Simulation summary

| Compound | Symmetry | measured | Functional | Remark | Mean atomic volume [A^3/atom] |
|---|---|---|---|---|---|
| PtPdNb2Ge2 | Pmc21 | - | LDA | - | 15.5 |
| delta-Zr3Y4O12 | - | - | HSE06 | - | 12.9 |
| RuWTaTi | P4mm | - | PET-MAD-S 1.6 (machine-learned potential) | - | 15.9 |
| ZnCu2SiSe2Te2 | Fmm2 | - | HSE06 | - | 24.1 |
| AuN2Se | P-1 | - | r²SCAN+D3(BJ) | - | 22.8 |
| SnGeS4 | I-4 | - | LDA | doubtful: it relaxed to a cell whose proportions differ from the given one's by over 8% | 23.8 |
| AlHf6As2 | P-62m | - | MS-B86bl | - | 19.3 |
| Ga4Al2N3As2P | R3 | - | PBEsol | - | 15.9 |
| AlFeO4 | I41md | - | PBEsol | not the ground state | 8.9 |
| SnZrHfS2Se4 | Cm | - | MACE-MPA-0+D3(BJ) (machine-learned potential) | - | 23.7 |
| Co7Ti5 | P-3m1 | - | MEAM (force field) | - | 12.6 |
| CuNb5 | P2/m | - | HISS+SOC | - | 16.9 |
| Pd2Si | Fm-3m | Pd2Si (P-62m): volume = 13.94 Å³/atom (diffraction) | PET-OMat-S (machine-learned potential) | - | 15.6 |
| PdTiHf | P4/mmm | - | PBEsol | - | 17.2 |
| Ni6PdPt | Pmm2 | - | PBEsol | - | 11.6 |
| AgY2 | P-62m | - | PBEsol | - | 26.3 |